compound	space group	case	method	remark	result	experiment
CaBe₃O₄	Ama2	-	r2SCAN	-	formation energy -3.0 eV/atom	-
CuP₁₅	P1̄	-	r2SCAN	-	formation energy 0.0 eV/atom	-
GaSiSe	P6₃mc	-	r2SCAN+D4	-	density 4.22 g/cm³; energy above competing phases 3 meV/atom	-
YCoAl	Pnma	-	r2SCAN	-	volume 18 Å³/atom	-
Zr₃Ir₃GaSi₂	P6̄2m	-	PBEsol	-	shear modulus 107 GPa; Young's modulus 276 GPa	-
K₂Ni₂Si₂O₇	P6₃/mcm	-	r2SCAN+U	-	shear modulus 77 GPa; Young's modulus 196 GPa	-
SrHfN₂	P4/nmm	-	r2SCANh	-	formation energy -1.6 eV/atom	-
Cu₂ScGaO₄	P2/m	nitrogen-for-oxygen substitution	the study of a defect (r2SCAN, against HSE06's band edges, with one trapped carrier's self-interaction removed)	-	defect's formation energy in mid-gap, under the growth that favours it 3.07 eV	-
ZnTa₂O₆	R3	-	r2SCAN	-	net magnetic moment 0.0 μB/atom	-
BiSbO₃	P2₁	-	r2SCAN	-	density 7.13 g/cm³; cohesive energy 4.02 eV/atom	-
Ta₄AgSe₂	I4/mmm	-	r2SCAN, with faces that a learned potential relaxed and DFT didn't	-	formation energy of a 5 nm particle, from slabs that a learned potential relaxed and DFT didn't -0.136 eV per atom	-
MgAuW₃N₅(0001) slab	R3m	-	r2SCAN	-	surface energy 1.6 J/m2	-
WBTe3	P-3m1	-	r2SCAN+D4	-	net magnetic moment 0.0 μB/atom	-
MgSnF₆(101̄0) slab	P3̄1c	against: Si	band alignment (HSE06, as a correction to r2SCAN+rVV10)	about 1.3 eV less on a face of like energy	barrier for electrons from silicon by HSE06 at the most stable face 0.41 eV; limiting barrier from silicon by HSE06 0.41 eV	-
CsGa(SeO4)2	R-3	-	HSE06	-	computed band gap 5.4 eV	-
LaRuH₅	Immm	-	r2SCAN	-	shear modulus 20.9 GPa; Young's modulus 57.2 GPa	-
Na₂Sr₄Zn₅Si₅(0001) slab	R3m	-	r2SCAN+rVV10	-	surface energy 0.3 J/m2	-
Sr₄Mg₂Sb₂S₃	P3̄m1	neutral missing sulfur atom, sulfur-rich environment	r2SCAN+rVV10	-	formation energy 5.3 eV	-
scheelite-type CaMoO₄	-	-	DD-r2SCANH with spin-orbit coupling	-	computed band gap 6.1 eV	band gap 3.87 eV (powder, optical band gap)
TiNi₆Pt₄ZnAl₈	I4̄	-	PBEsol	-	formation energy -0.7 eV/atom	-
Gd2Ti2O5Se2	I4/mmm	-	r2SCAN	-	volume 16 Å³/atom	-
YInAl₂O₆(211) slab	Pmc2₁	-	r2SCAN	-	surface energy 1.6 J/m2	-
HfAl4C4	P-3m1	-	r2SCANh	-	computed band gap 0.5 eV	-
SrSnSiO5	C2/c	-	HSE06	-	electronic permittivity 3.11; lowest optical vibration at Γ 53 cm⁻¹; highest vibration at Γ, with the longitudinal shift 990 cm⁻¹	-
anti-Ruddlesden-Popper Sr4Sb2O	I4/mmm	-	the study of doping limits (r2SCAN, against HSE06's band edges)	-	p-type doping limit above the valence-band top -0.32 eV; n-type doping limit below the conduction-band bottom -0.54 eV	-
CsPrF₄	Pnma	-	r2SCAN+rVV10	-	formation energy -4.0 eV/atom	-
OsPd11Au4Sn16	C2/m	-	r2SCAN	-	volume 21 Å³/atom	-
Ba₉Pd₆N₂(0001) slab	R3̄	-	r2SCAN	-	surface energy 0.4 J/m2	-
moganite (SiO₂)	-	(112) facet	r2SCAN	-	surface energy 1.9 J/m2	SiO2 (amorphous): mean surface energy 0.259 J/m² (296 K, heat of solution)
CoAl₆(111) slab	Cmcm	spin-unpolarized	r2SCAN	-	work function 4.2 eV	-
CaMg₂As₂	P3̄m1	-	HSE06	-	complexity factor of the holes in HSE06 1.2; hole mass in HSE06, in the lightest direction 0.20 mₑ; hole mass in HSE06, in the heaviest direction 0.84 mₑ; least vertical distance from the holes' band to the next, near its edge, in HSE06 0.03 eV; assured complexity factor of the holes in HSE06 1.2; assured density-of-states mass of the holes in HSE06 0.45 mₑ	-
CuMg₆Ni₁₁O₁₈	P1	-	r2SCAN+U	-	computed band gap 0.8 eV	-